| formula | symmetry | method | remark | maximum zone-center phonon frequency (no LO-TO splitting) [cm^-1] | measured |
|---|---|---|---|---|---|
| CaB12H12 | C2/c | DFT (r2SCAN) | without LO-TO splitting | 2648 | - |
| SrAg2SnSe2S2 | C2 | r²SCAN+rVV10 | without LO-TO splitting | 348 | - |
| MnTeO₃ | Pnma, no. 62 | r²SCAN+U | without LO-TO splitting | 706 | - |
| Ti₃V₂O₉ | C2/c, no. 15 | r²SCAN+U | without LO-TO splitting | 801 | - |
| BaZn3ScGaO7 | P63mc | DFT (r2SCAN) | without LO-TO splitting | 694 | - |
| MnV4Se8 | F-43m | DFT (r2SCAN) | without LO-TO splitting | 319 | - |
| Rb₂PtSe₂ | Immm, no. 71 | r²SCAN+rVV10 | without LO-TO splitting | 215 | - |
| ordered Mg₀.₅Cd₀.₅Se | P4̄m2, no. 115 | r²SCAN+rVV10 | without LO-TO splitting | 288 | - |
| Cu₂HgSiSeS₃ | Cm, no. 8 | DFT (r2SCAN) | without LO-TO splitting | 492 | - |
| orthorhombic BiSbSe3 | Pnma | r²SCAN+rVV10 | without LO-TO splitting | 217 | - |
| CaBi₂O₅ | Cmcm, no. 63 | DFT (r2SCAN) | has imaginary modes; without LO-TO splitting | 572 | - |
| cubic Pb2ScTaO6 | Fm-3m | DFT (r2SCAN) | has imaginary modes; without LO-TO splitting | 855 | highest zone-centre phonon = 823 cm⁻¹ (single crystal, Raman scattering) |
| Sr2CuO2(CO3) | I4/m | DFT (r2SCAN) | without LO-TO splitting | 1492 | - |
| AmOCl | P4/nmm, no. 129 | PBEsol+U | without LO-TO splitting | 486 | - |
| EuRu₂As₂ | I4/mmm, no. 139 | DFT (r2SCAN) | without LO-TO splitting | 278 | - |
| Na₅MoO₄N | Cmcm, no. 63 | DFT (r2SCAN) | has imaginary modes; without LO-TO splitting | 944 | - |
| Au₃F₈ | P2₁/c, no. 14 | r²SCAN+rVV10 | without LO-TO splitting | 618 | - |
| Heusler Fe₂VSi | - | DFT (r2SCAN) | without LO-TO splitting | 363 | - |
| stannite Ag₂CdSnSe₄ | - | r²SCAN+rVV10 | has imaginary modes; without LO-TO splitting | 231 | - |
| La3NS3 | Pnma | DFT (r2SCAN) | without LO-TO splitting | 504 | - |
| AgPdRhO4 | Imma | DFT (r2SCAN) | without LO-TO splitting | 607 | - |
| cubic K₂Sn₂O₃ | - | DFT (r2SCAN) | without LO-TO splitting | 657 | - |
| BaSr₂TeO₆ | R3̄, no. 148 | DFT (r2SCAN) | has imaginary modes; without LO-TO splitting | 695 | - |
| C₁₆H₁₂Ag₂N₈ | P1̄, no. 2 | r²SCAN+rVV10 | without LO-TO splitting | 3119 | - |